Calculated properties

GW (G₀W₀@HSE06) gives trigonal Ti₂Sn₃SSe₉ (space group P3m1, no. 156) (on the lattice of Sn3Zr2SSe9) a computed bandgap energy of 1.06 eV.
r2SCAN+rVV10 gives tetragonal Sn₄PdNiFe₂Ta₄ (space group I4̄, no. 82) a formation enthalpy of -0.17 eV atom⁻¹.
PBEsol gives rhombohedral V₃HfO₆ (space group R3̄, no. 148) (-2.4% biaxial strain in the (0001) plane) a volume per atom of 11.4 Å³/atom.
PBEsol gives beta-manganese(II) pyrovanadate (remark: doubtful: it relaxed to a cell whose proportions differ from the given one's by over 8%) a magnetic moment per atom of 0.91 μ_B/atom.
rVV10 gives triclinic C₁₀H₆Cl₂AuI₄N₂ (space group P1̄, no. 2) (-3% biaxial strain in the (001) plane) a computed bandgap energy of 0.00 eV.
PBEsol gives orthorhombic CdHg₂O₃ (space group Cmc2₁, no. 36) a G_VRH of 6.06 GPa, a VRH-averaged elastic modulus E of 17.77 GPa, a Poisson's ratio (Voigt–Reuss–Hill average) of 0.465, a polycrystalline longitudinal elastic wave velocity vl of 3.213 km/s, a transverse wave speed cT in a polycrystalline solid of 0.817 km/s and a Debye characteristic temperature from elastic data of 107.8 K.
PET-OMAD-S (machine-learned potential) gives Ca3Se2S (space group Pm) a formation enthalpy of -1.90 eV atom⁻¹.
HSE06 predicts that La2Ti2HfZrPt4 (space group C222) has a K0 of 125 GPa.
HSE06 gives α-PbO (space group P4/nmm) (+2% uniaxial strain along [110]) a computed minimum direct energy gap of 3.222 eV. As measured, unstrained PbO (P4/nmm) has a smallest direct gap of 2.84 eV (300 K, optical absorption).
LDA predicts that tetragonal ZrAg₂MgSe₄ (space group I4̄, no. 82) has a CBM effective mass of 0.75 m_e.
r2SCAN predicts that orthorhombic InMn₂WB₄ (space group Pmmm, no. 47) has a magnetic moment per atom of 0.52 μ_B/atom.
PBEsol gives monoclinic Be₃Hg₂SnSe₆ (space group C2, no. 5) a volume per atom of 25.4 Å³/atom.
LDA predicts that triclinic C₄H₅BrN₂O (space group P1̄, no. 2) has a volume per atom of 10.0 Å³/atom. When it is measured, the volume is 11.53 Å³/atom (293 K, diffraction).
PBEsol gives Y4CSn2 (space group I4/mmm) a C44 of 25.50 GPa, a Poisson's ratio (Voigt–Reuss–Hill average) of 0.254, a polycrystalline longitudinal elastic wave velocity vl of 4.788 km/s, a transverse wave speed cT in a polycrystalline solid of 2.751 km/s and a Debye characteristic temperature from elastic data of 310.1 K.
r2SCAN gives cubic VRbBr₆ (space group F4̄3m, no. 216) (on the lattice of CsVBr6) a median photon energy of the optical transitions of 1.612 eV.
r2SCAN gives tetragonal MgCaSi₂P₄ (space group I4̄, no. 82) a CBM effective mass of 0.38 m_e.
PBEsol predicts that hexagonal Zn₂PtGe (space group P6₃/mmc, no. 194) (+1.5% biaxial strain in the (0001) plane) has a DOS within ~0.2 eV of EF of 0.163 states/eV per atom, an elastic strain energy of 6.877 meV atom⁻¹ and a mean in-plane stress σ∥ (positive = tensile) of 4.638 GPa.
r2SCAN gives wurtzite ZnS (space group P63mc) (+2.4% shear strain between [1-100] and [11-20]) a computed minimum direct energy gap of 2.729 eV. When unstrained ZnS (2H, P63mc) is measured, the band gap is 3.91 eV (2 K, gap at Gamma).
r2SCAN gives orthorhombic Al₅Cu₆Ta (space group Cmmm, no. 65) a longest center-to-vertex distance in the Ta coordination polyhedron of 3.148 Å.
MACE-MPA-0 (machine-learned potential) gives tetragonal ScZn₂LiO₄ (space group I4̄2m, no. 121) (on the lattice of LiZn2GaO4) a K0 of 129 GPa.
PBEsol gives Ba2Cu2Cd2S5 (space group C2/m) (remark: doubtful) an εs of 16.5.
HSE12s predicts that tetragonal Ga₂Mn₅Ge (space group I4̄m2, no. 119) (remark: not the ground state) has a DOS within ~0.4 eV of EF of 0.371 states/eV per atom and a largest local magnetic moment (spin contribution) of 4.189 Bohr magnetons.
LDA predicts that In3S4 (space group C2/m) has a lowest ω_opt(Γ) (< 0 if imaginary) of 62.26 cm^-1.
HSE06 predicts that Cu2Ag7 (space group P-31m) (at 6 GPa) has a computed bandgap energy of 0.00 eV.
r2SCAN gives higher manganese silicide Mn₄Si₇ (remark: doubtful) a CBM effective mass of 1.73 m_e.
PBEsol+DMFT predicts that tetragonal Ni₅Fe₃Mn₂ (space group P4/mmm, no. 123) has a largest persistent d-electron local moment in the paramagnet of 2.345 Bohr magnetons and a largest instantaneous d-shell magnetic moment of 2.881 Bohr magnetons.
HSE06+D3 gives monoclinic C₆HI₂N₃O₆ (space group C2, no. 5) (at 1.5 GPa) a lattice parameter along the a axis of 10.33 Å, a b lattice parameter of 8.020 Å, a unit-cell edge length c of 6.278 Å, a volumetric mass density of 3.027 g/cm^3, a mean nearest-neighbour (NN) spacing of 1.344 Å and a mean radius of the first coordination shell around the iodine site of 2.066 Å.
AM05+SOC gives CoVAl (space group I4mm) (on the lattice of CoFeAl) a DOS within ~0.2 eV of EF of 0.912 states/eV per atom.
r2SCAN+D3(BJ) gives monoclinic BiBr₂I (space group C2/m, no. 12) a K0 of 12 GPa.
PBEsol predicts that monoclinic Cr₂Ta₅ (space group C2/m, no. 12) has a Debye characteristic temperature from elastic data of 275.0 K.
HSE06 gives calcite-type aluminium orthoborate (space group R3̄c, no. 167) (remark: doubtful: two programs disagree under PBEsol) a n(193 nm) of 1.798 and an optical extinction coefficient at a wavelength of 193 nm of 0.000.
optB86b-vdW predicts that monoclinic HfCdSi₂O₇ (space group C2, no. 5) (remark: doubtful: it includes the strain energy of another functional's geometry) has a formation enthalpy of -2.89 eV atom⁻¹.